Calculated properties

r²SCAN+rVV10 predicts that Hf2ZrIrN (hafnium zirconium iridium nitride) (Cmcm, #63) has a V/N of 16 A^3/atom.

r2SCAN gives tin(IV) fluoride (I4/mmm, #139) an E_f of -2.6 eV per atom. In experiments on it, the formation enthalpy is -1171 kJ/mol.

HSE06, as a correction to r²SCAN+rVV10 gives the (110) face of Ga4BiAs3 (gallium bismuth arsenide) (P-43m, #215) a HSE06-calculated ionization energy (IE) of 4.79 eV and an E_vac − E_CBM (HSE06, most stable face) of 4.34 eV.

r²SCAN+rVV10 predicts that NaCuS2 (Pnnm) has a density ρ of 3.25 g/cc, an energy relative to competing phases of 37 meV/atom and an energy of cohesion of 3.49 eV per atom.

r2SCAN gives a (01-15)-oriented Li2ZrTeO6 surface (R3, #146) a surface formation energy of 1.4 J/m2.

r²SCAN+rVV10 gives PdBr (palladium bromide) (R-3m, #166) a modulus of rigidity of 16 GPa and a tensile modulus of 43 GPa.

r²SCAN+rVV10 predicts that the (100) face of Er3Cu3Sb4 (erbium copper antimonide) (I-43d, #220) (remark: may be polar) has a surface formation energy of 1.4 J/m2.

r2SCAN gives a neutral nitrogen vacancy (V_N) in Ca2NiCoN2 (calcium nickel cobalt nitride) (P42/mnm, #136) (N-rich) a defect formation energy of 3.6 eV.

r²SCAN+rVV10 predicts that ordered Hf0.5Zr1.5N (P-3m1, #164) has an E_f of -1.4 eV per atom.

a fit to the RPA's screening (on r²SCAN's bands) predicts that Ba2ScSbO6 (Fm-3m, #225) has a screening wave vector of 1.45 Å⁻¹.

r²SCANh gives Y7ScV8O32 (yttrium scandium vanadium oxide) (I-4, #82) a density ρ of 4.76 g/cc and an energy relative to competing phases of 30 meV/atom.

r2SCAN gives interstitial H in hcp Mg (P63/mmc) a binding energy of a single interstitial H atom of -0.18 eV, a ΔV_rel(H_i) of 3.6 Å3 and a net cell magnetic moment change ΔM for one added H atom of 0.00 Bohr magnetons.

r2SCAN predicts that Th2Ru12As7 (thorium ruthenium arsenide) (P-6, #174) has a density ρ of 11.05 g/cc, an energy relative to competing phases of 10 meV/atom, an energy of cohesion of 5.61 eV per atom and a N(EF) of 0.23 per eV per atom.

r2SCAN gives GdPb3 (Pm-3m) a bulk modulus of 54 GPa.

r²SCAN+rVV10 predicts that a (110)-oriented tetragonal germanium disulfide surface (I-42d, #122) has an E_vac − E_VBM of 6.2 eV.

r2SCAN gives Sc7SbS5 (Cmcm, #63) a magnetic moment per atom of 0.0 μB/atom.

r²SCAN+rVV10 predicts that Ca2Cu6P5 (calcium copper phosphide) (I4/mmm, #139) has a calculated bandgap of 0.0 eV. Experiment gives it a band gap of 0 eV (a metal, no gap).

HSE06 predicts that In2AlN3 (indium aluminum nitride) (I-4m2, #119) has a calculated minimum direct energy gap of 1.55 eV and a calculated band gap with SOC of 1.54 eV.

r2SCAN predicts that the (111) face of BaSrAuSi3 (barium strontium gold silicide) (Fmmm, #69) has a vacuum work function of 3.0 eV.

r²SCAN+rVV10 predicts that the Ba-Rh-Bi compound BaRhBi2 (Cmcm, #63) has a calculated bandgap of 0.0 eV.

r2SCAN predicts that BiTiRuO6 (bismuth titanium ruthenium oxide) (P312, #149) has a V/N of 13 A^3/atom.

r²SCAN+rVV10 predicts that pyrochlore erbium titanate (remark: 4f moments left out) has a magnetic moment per atom of 0.0 μB/atom.

r2SCAN predicts that NaSrZrSbO6 (F-43m) has a V/N of 13 A^3/atom.

r2SCAN predicts that Pb2IrO6 (lead iridium oxide) (Pbcn, #60) has an E_f of -0.9 eV per atom.

r²SCAN+rVV10 predicts that the (121) surface of Cu2BeSnTe4 (I-4) (remark: may be polar) has a surface formation energy of 0.6 J/m2.

r2SCAN predicts that the (211) face of Hf-Sn compound Hf2Sn (I4/mcm, #140) has a vacuum work function of 4.2 eV.

r²SCANh predicts that Cu16Hg7ZnGe8S32 (Cm) has a magnetic moment per atom of 0.0 μB/atom.

r²SCAN+U gives a (100)-oriented magnesium aluminate spinel surface an E_ads (H2O, metal/metalloid ion site) of -0.74 eV, an E_ads (NH3, metal/metalloid ion site) of -0.87 eV and an E_ads(H2O) − E_ads(NH3) on a metal or metalloid ion of 0.13 eV.

PBEsol predicts that the (100) surface of Sc3SnB (Pm-3m) has a surface formation energy of 1.5 J/m2.

r2SCAN gives CuCd2GaS4 (copper cadmium gallium sulfide) (I-42m, #121) a modulus of rigidity of 24 GPa and a tensile modulus of 65 GPa.

r2SCAN gives the (10-10) surface of DyMg2Cu9 (P63/mmc) a surface formation energy of 1.4 J/m2.

RPBE predicts that the (111) surface of Mo4Co2C (Fd-3m) (slab: large) has a hydrogen adsorption energy calculated with the RPBE functional of -0.71 eV.